DFT results

Calculations on orthorhombic Ru-Ir compound RuIr3 (Cmmm) with r2SCAN meta-GGA yield a formation energy of -0.03 eV per atom.

Calculations on tetragonal Zn-Al compound Zn2Al (I4/mmm) with HSE06 hybrid DFT yield a computed E_gap of 0.00 eV.

Calculations on rhombohedral Ag2PbGeCl6 (R3) with r2SCAN meta-GGA yield an atomic volume of 27.8 Å3/atom.

Calculations on hexagonal HfRhP (hafnium rhodium phosphide) (P-62m) (on the lattice of TaRhP) with DFT (PBEsol) yield a computed E_gap of 0.00 eV.

With TM, we obtain for rhombohedral Pb3Zn2Se2Te3 (R3m) (remark: doubtful: the gap is so narrow that the bands may be inverted) a hole effective mass m_h* harmonically averaged over directions of 0.333 m_e.

Calculations on rhombohedral AlB3As4 (R3m) (at 5 GPa) with PET-MAD-S 1.6 (machine-learned potential) (remark: without LO-TO splitting) yield a maximum zone-center phonon frequency (no LO-TO splitting) of 698 cm-1.

With DFT (PBEsol), we obtain for cubic KLi2P (potassium lithium phosphide) (Fm-3m) a lowest optical-branch frequency at the BZ center (negative for an imaginary mode) of 165.0 cm-1, a mean high-frequency relative permittivity of 6.714, an orientationally averaged refractive index in the long-wavelength limit of 2.591 and a signed birefringence (n_ε − n_ω) of 0.000.

Calculations on orthorhombic Nb-Cu compound Nb5Cu (Cmmm) with optPBE-vdW yield a DOS near E_F (about ±0.2 eV) of 1.103 states/eV per atom.

With r2SCAN meta-GGA, we obtain for orthorhombic Sc-Ti compound ScTi3 (Cmcm) a room-temperature resistivity of 49.5 μΩ-cm.

With r2SCAN meta-GGA, we obtain for cubic Ag3SO4F (P-43m) (at 16 GPa) an atomic volume of 12.0 Å3/atom.

Calculations on monoclinic Cs3At2IBr3Cl3 (Cm) with r2SCAN meta-GGA yield a lowest optical-branch frequency at the BZ center (negative for an imaginary mode) of 30.12 cm-1, a mean high-frequency relative permittivity of 3.376 and an orientationally averaged refractive index in the long-wavelength limit of 1.837.

Calculations on Ruddlesden-Popper Sr3Fe2O6 (+4.5% shear strain between [001] and [110]) with r2SCAN meta-GGA (remark: not the ground state) yield a DOS near E_F (about ±0.4 eV) of 0.166 states/eV per atom, a spin polarization near the Fermi level of -50.48 %, a maximum atom-resolved spin moment of 3.729 μB, a strain energy of 5.084 meV/atom and a shear stress component of 2.616 GPa.

With HSE03, we obtain for PtIr2Cu3 (P-6m2) (+2.25% biaxial strain in the (0001) plane) a computed E_gap of 0.00 eV.

Calculations on cubic Sc-Au-Zn-In compound ScAuZnIn (F-43m) with DFT (PBEsol) (remark: without LO-TO splitting) yield a maximum zone-center phonon frequency (no LO-TO splitting) of 194 cm-1.

Calculations on orthorhombic Mn-Fe-Pb compound MnFe2Pb3 (Cmmm) with r2SCAN meta-GGA yield a DOS near E_F (about ±0.2 eV) of 0.493 states/eV per atom, a spin polarization near the Fermi level of -10.53 % and a maximum atom-resolved spin moment of 3.779 μB.

With SevenNet-l3i5 (machine-learned potential), we obtain for cubic Pb2AlTaO6 (lead aluminum tantalum oxide) (Fm-3m) a longitudinal sound velocity v_l (polycrystalline) of 5.481 km/s, a polycrystalline shear wave velocity of 2.947 km/s and a Debye temperature from elastic wave velocities of 422.9 K.

Calculations on cubic Mn3Si (manganese silicide) (Pm-3n) with HISS yield a computed E_gap of 0.00 eV. As measured, Mn3Si (Fm-3m) has a band gap of 0 eV (a metal, no gap).

With GW (G0W0@r2SCAN), we obtain for CdMgSSe (P-4m2) a computed direct band gap of 3.116 eV.

Calculations on Cu2YGaS4 (I-4) with MS0 yield a formation energy of -0.93 eV per atom.

Calculations on hexagonal ZrTiNSe (P-6m2) with DFT (PBEsol) yield a room-temperature resistivity of 23.9 μΩ-cm.

With HSE06 hybrid DFT, we obtain for FeTaO4 (I-4m2) (-2.4% biaxial strain in the (001) plane) an a-axis length of 5.318 Å, a b-axis length of 5.318 Å, a lattice parameter c of 10.32 Å, a ρ_calc of 6.845 g/cm³, an average nearest-neighbour interatomic distance of 1.947 Å and a minimum first-shell distance around Ta of 1.929 Å.

With PET-OMat-S (machine-learned potential), we obtain for tetragonal Ca-Mg-Cd compound CaMg2Cd2 (I4/mmm) (on the lattice of CaMg2Zn2) a lowest optical-branch frequency at the BZ center (negative for an imaginary mode) of 76.81 cm-1.

Calculations on trigonal ordered Sc0.5Al0.5N (P3m1) (at 7.5 GPa) with DFT (PBEsol) yield a lowest optical-branch frequency at the BZ center (negative for an imaginary mode) of 227.2 cm-1, a Tr(κ_L)/3 at 300 K of 73.77 W/(m·K), a basal-plane (⊥ c) lattice thermal conductivity at T = 300 K of 76.55 W/(m·K), a lattice thermal conductivity parallel to c (300 K) of 68.20 W/(m·K) and an average lattice thermal conductivity of the isotopically pure crystal at 300 K of 73.80 W/(m·K).

With r2SCAN+rVV10, we obtain for PdNiB2 (Pmn21) a formation energy of -0.10 eV per atom.

Calculations on C49 HfSi2 with HSEsol (remark: without LO-TO splitting) yield a maximum zone-center phonon frequency (no LO-TO splitting) of 458 cm-1.

Calculations on orthorhombic ordered Hf0.25Zr0.75 (Pmm2) with PET-OMAD-S (machine-learned potential) yield a lowest optical-branch frequency at the BZ center (negative for an imaginary mode) of 68.00 cm-1.

Calculations on ZnSiO3 (Amm2) with DFT (PBEsol) yield a G_H of 43.80 GPa, an E_VRH of 115.9 GPa, a Poisson's ratio from the Hill-averaged bulk and shear moduli of 0.323, a longitudinal sound velocity v_l (polycrystalline) of 6.811 km/s and a polycrystalline shear wave velocity of 3.482 km/s.

With HSE06 hybrid DFT, we obtain for AgLiHgSiTe4 (I-4) a computed direct band gap of 1.226 eV.

With DFT (PBEsol), we obtain for monoclinic GaAlSSe2 (Cc) a CBM effective mass of 0.21 m_e.

With DFT-LDA, we obtain for B2 TiRu (Pm-3m) an atomic volume of 13.8 Å3/atom. In experiments on it, the volume is 14.47 Å³/atom (diffraction).

Calculations on monoclinic BiSbTe2Br2 (Pm) with MACE-MPA-0+D3(BJ) (machine-learned potential) yield a formation energy of -0.55 eV per atom.

With DFT (PBEsol), we obtain for cubic LaO2 (lanthanum oxide) (Fm-3m) a computed E_gap of 0.00 eV.